Computed values

Calculations on orthorhombic RhYGe (space group Pnma) with r2SCAN yield a formation energy per atom of -1.06 eV atom⁻¹.
Calculations on triclinic In24PdAs7Se24 (space group P1) with r2SCAN+rVV10 (remark: the magnetic order is undecided) yield a maximum local magnetic moment of 0.08 μB and a magnetic polarization J of 0.01 T.
With DD-r2SCANH with spin-orbit coupling, we obtain for tetragonal AlGaCu2Te4 (space group I-4) a calculated VBM–CBM gap of 1.34 eV. As measured, AlGaCu2Te4 (alloy, I-42d) has a band gap of 1.42 eV (nanostructure).
With r2SCAN+rVV10, we obtain for tetragonal GaZn2NaTe4 (space group I-42m) a G of 13 GPa and a Young modulus of 34 GPa.
Calculations on monoclinic In2Ag2Te3Se (space group C2) with HSE06 yield a calculated min. direct gap of 0.95 eV.
Calculations on interstitial F in Ag2CdSnSe3S (space group Cm) with the study of a defect (r2SCAN+rVV10, against HSE06's band edges) yield a defect formation energy (DFE) with E_F at the center of the band gap, under defect-favoring growth conditions of 0.71 eV and a formation energy of the interstitial with the Fermi level at midgap, referenced to the pure element of -2.42 eV.
Calculations on 9R-MnBaO3 with HSE06 yield a net magnetic moment μ of 0.00 μ_B/atom.
Calculations on the trigonal Ga3SiCN3(01-11) surface (space group P3m1) with r2SCAN (remark: may be polar) yield a surface energy γ of 2.77 J/m^2.
Calculations on the cubic GaPtZr6(111) surface (space group Pm-3) with r2SCAN (remark: on (111), S nearest to Zr, H to Ga) yield an activation barrier E_a for H2S(ads) dissociation calculated with the r2SCAN functional of 0.18 eV.
With PBEsol, we obtain for tetragonal SnHfY (space group P4/nmm) an average volume per atom of 24.9 Å³ per atom.
With BEEF-vdW, on RPBE's structures, we obtain for the hexagonal Ir3Tc(0001) surface (space group P6_3/mmc) a BEEF-vdW oxygen adsorption energy E_ads of 0.07 eV, a CO adsorption energy (BEEF-vdW) of -1.69 eV and a difference in adsorption energies (O minus CO) at the BEEF-vdW level of 1.76 eV.
Calculations on triclinic Ti8Al7SbN16 (space group P-1) with r2SCAN yield a net magnetic moment μ of 0.00 μ_B/atom.
With HSE06, we obtain for triclinic Ga16Ag15LiSe24S8 (space group P1) a calculated VBM–CBM gap of 1.68 eV.
With HSE06+D3, we obtain for scheelite SrWO4 (space group I41/a) an average volume per atom of 14.3 Å³ per atom.
With r2SCAN+rVV10, we obtain for the (40-1) surface of La2Co (space group C2/m) (no spin) a work function of 2.53 eV.
With r2SCAN, we obtain for rhombohedral PtBa4O6 (space group R-3c) a formation energy per atom of -2.37 eV atom⁻¹.
Calculations on tetragonal SnGaAgSe4 (space group I-4) with r2SCAN yield an average volume per atom of 27.5 Å³ per atom.
Calculations on triclinic Nb12PbSe16 (space group P-1) with r2SCAN+rVV10 yield an incompressibility of 90 GPa.
With r2SCAN, we obtain for CaCuGe (space group P-6m2) a G of 31 GPa and a Young modulus of 80 GPa.
Calculations on In7SbSi8O28 (space group C2) with r2SCANh yield a calculated VBM–CBM gap of 3.35 eV.
With r2SCAN, we obtain for the (100) surface of Sr4Ca11AgO16 (space group I4/mmm) a surface energy γ of 0.65 J/m^2.
With G0W0 with spin-orbit coupling, we obtain for orthorhombic SnSrO3 (space group Pnma) a calculated VBM–CBM gap of 4.21 eV. When it is measured, the band gap is 4.1 eV.
With r2SCAN+U with 0.5 eV on Fe, we obtain for monoclinic Fe2Ge3O8 (space group C2/m) (face: (1 0 0), u: Fe 0.5) an oxygen evolution overpotential η of 0.75 V, a ΔG_O* − ΔG_OH* of 1.98 eV and a Gibbs free energy of OH adsorption of -0.20 eV.
Calculations on the orthorhombic Pb23CaO24(102) surface (space group Amm2) with r2SCAN+rVV10 yield a surface energy γ of 0.40 J/m^2.
With the study of adsorption in HSE06+D4 (starting from r2SCAN's structures), we obtain for the tetragonal W2B(001) surface (space group I4/mcm) an energy change on oxygen adsorption using the HSE06 hybrid functional with Grimme's D4 dispersion of -2.01 eV.
With r2SCAN+rVV10, we obtain for orthorhombic Li2CsBS3 (space group Pnma) a net magnetic moment μ of 0.00 μ_B/atom.
Calculations on the triclinic AlGa2AsTe3(101) surface (space group P1) with r2SCAN yield a surface energy γ of 0.38 J/m^2.
Calculations on a neutral missing Pt atom in tetragonal CdPtSi (space group P4/nmm) with r2SCAN with the RPA's correction yield a Pt vacancy formation energy with RPA correction of 2.63 eV.
With r2SCAN, we obtain for orthorhombic Al3FeTa2 (space group Pbcm) a maximum local magnetic moment of 2.10 μB, a magnetic polarization J of 0.00 T, an abs(P(E_F)) of 0.00 % and an energy of the lowest non-ferromagnetic order relative to the ferromagnetic state of -51.7 meV per magnetic atom.
With r2SCAN, we obtain for tetragonal HgRh2Th2 (space group P4/mbm) an average volume per atom of 22.6 Å³ per atom.
With r2SCAN, we obtain for orthorhombic AlZn2O2N (space group Cmc2_1) an average volume per atom of 11.3 Å³ per atom.
With r2SCAN, we obtain for the monoclinic CuZr2(201) surface (space group C2/m) a surface energy γ of 1.85 J/m^2.